When As4In5Sb [I-4, no. 82] (+2.4% shear strain between [001] and [110]) is calculated with PET-OMat-S (machine-learned potential), the softest optical mode frequency at q = 0 (negative if unstable) is 52.93 cm⁻¹.
We ran GLLB-SC on B2PSb [R3m] (+4.5% biaxial strain in the (0001) plane, other dimensions held) and found that its calculated band gap E_g is 0.95 eV.
When AuGe2InLa [I-4m2, no. 119] is calculated with MACE-MPA-0 (machine-learned potential), the atomic volume is 22.7 Å³ per atom.
We ran r2SCAN meta-GGA on InN [F-43m] (-1.2% uniaxial strain along [111]) and found that its atomic volume is 15.6 Å³ per atom. In experiments on unstrained InN (P63mc), the volume is 15.39 Å³/atom (diffraction).
We ran r2SCAN+rVV10 on MnNi7 [Fm-3m, no. 225] (-2.25% biaxial strain in the (001) plane) and found that its atomic volume is 10.5 Å³ per atom.
When Mg5S3Se2 [I-4m2, no. 119] is calculated with DFT (PBEsol), the bulk modulus is 53 GPa.
When AlGeIn3O8 [Cm, no. 8] is calculated with HSE06 hybrid DFT, the calculated smallest valence-to-conduction band gap at the same k-point is 3.175 eV.
We ran DFT-LDA on CsCN [Pmmn] and found that its E_form is -0.25 eV/atom. In experiments on CsCN (Pm-3m), the formation enthalpy is -27 kcal/mol (298 K).
When Ba2MgO3 [Immm, no. 71] is calculated with MACE-MPA-0+D3(BJ) (machine-learned potential), the E_form is -2.51 eV/atom.
When MgZn2Se3 [P3m1] is calculated with HSE06 hybrid DFT, the calculated smallest valence-to-conduction band gap at the same k-point is 2.638 eV.
We ran r2SCAN meta-GGA on BiCs2Mg2P [P4mm, no. 99] and found that its atomic volume is 33.6 Å³ per atom.
We ran LAK on AuCuZr4 [I422, no. 97] and found that its density of states within about 0.2 eV of the Fermi energy is 1.209 states/eV per atom.